Mn3K2Rb2O6 (C2/m, monoclinic); PBE+U; volume 20.3 A^3/atom
TiO2-II, +1.5% biaxial strain parallel to (100); DFT (PBE); volume 10.7 A^3/atom; vs experimental value: unstrained TiO2 (P42/mnm): volume = 10.41 Å³/atom (diffraction)
TiNbMo4 (P2/m), at 3 GPa; PET-OMAD-S (machine-learned potential); volume 15.4 A^3/atom
SnTaSr2O6 (P4/mmm, tetragonal); MACE-MPA-0 (machine-learned potential); volume 13.9 A^3/atom
CuIn3As2Se2 (P-4m2), +3% uniaxial strain along [110]; PBE+D3(BJ); volume 26.7 A^3/atom
Cr6Mn16Ge6Si (Fm-3m); DFT (PBE); volume 13.4 A^3/atom
Ag2AlInTe4 (I-4), +0.8% biaxial strain in the (001) plane; PET-MAD-S 1.6 (machine-learned potential); volume 32.5 A^3/atom
rock-salt CaO (Fm-3m, cubic); MS2; volume 13.9 A^3/atom; vs experimental value: volume = 13.92 Å³/atom (298 K, diffraction)
GaRe4Y2GeC2 (Amm2, orthorhombic); PET-OMat-S (machine-learned potential); volume 16.3 A^3/atom
ordered Si0.5Ge0.5 (P3m1, trigonal), at 2 gigapascals; Tersoff (force field); volume 20.8 A^3/atom
WO3 (Cmcm, orthorhombic); vdW-DF-cx; volume 14.1 A^3/atom; vs experimental value: WO3 (P21/c): volume = 13.22 Å³/atom (diffraction)
pre-perovskite PbTiO3 (I4/m); PET-MAD-S 1.6 (machine-learned potential); volume 14.7 A^3/atom; vs experimental value: volume = 14.65 Å³/atom (293 K, diffraction)
K2CoPtF6 (P4/mmm); CHGNet 0.3.0 (machine-learned potential); volume 15.3 A^3/atom
Pd3Co3GeSi2 (P-6); DFT (PBEsol); volume 12.5 A^3/atom
MoNbS4 (P-6m2, hexagonal), at 0.5 gigapascals; rev-vdW-DF2; volume 18.4 A^3/atom
Ag2Na3 (P4/mmm, tetragonal); PET-OMAD-S (machine-learned potential); volume 24.2 A^3/atom
BaSi (Cmcm, orthorhombic), -1.5% biaxial strain parallel to (001); SevenNet-0 (machine-learned potential); volume 31.3 A^3/atom; vs experimental value: unstrained BaSi (Cmcm): volume = 30.97 Å³/atom (diffraction)
HfSn3O8 (P-4m2); PET-OMat-S+D3(BJ) (machine-learned potential); volume 11.5 A^3/atom
LiNa2SbI6 (P4/m); DFT (PBE); volume 39.9 A^3/atom
ordered NiSi0.25Ge0.75 (Pm, monoclinic), at 6 gigapascals; DFT (PBEsol); volume 12.4 A^3/atom
Pb5Ge3O8 (Cm, monoclinic); DFT (LDA); volume 16.4 A^3/atom
MoRu2Al (Fm-3m); MACE-MPA-0 (machine-learned potential); volume 14.3 A^3/atom
TiBaSi3O9 (P-6c2, hexagonal); rigid-ion Morse (force field); volume 13.8 A^3/atom; vs experimental value: volume = 13.31 Å³/atom (diffraction)
Hf2ZrTiO8 (Pmm2), at 1.5 GPa; MACE-MPA-0 (machine-learned potential); volume 11.1 A^3/atom
Ti2ZrPb3O9 (Cmmm, orthorhombic), at 4.5 gigapascals; DFT (r2SCAN); volume 12.7 A^3/atom
L12 TaIr3 (Pm-3m); DFT (PBE); volume 15.1 A^3/atom; vs experimental value: volume = 14.67 Å³/atom (diffraction)
HfNiSi (F-43m); DFT (PBEsol); volume 15.6 A^3/atom
Ta2CuLiO6 (R32, rhombohedral); DFT (PBEsol); volume 10.8 A^3/atom
aragonite CaCO3; PET-OMat-S (machine-learned potential); volume 11.7 A^3/atom; vs experimental value: volume = 11.35 Å³/atom (diffraction)
body-centered cubic K; PET-OMAD-S (machine-learned potential); volume 70.5 A^3/atom; vs experimental value: volume = 72.23 Å³/atom (78 K, diffraction)
NbZrPb2O6 (Fm-3m, cubic); DFT (PBEsol); volume 13.7 A^3/atom
NbTaO5 (P2/m, monoclinic), -0.75% biaxial strain parallel to (001); PET-MAD-S 1.6 (machine-learned potential); volume 13.7 A^3/atom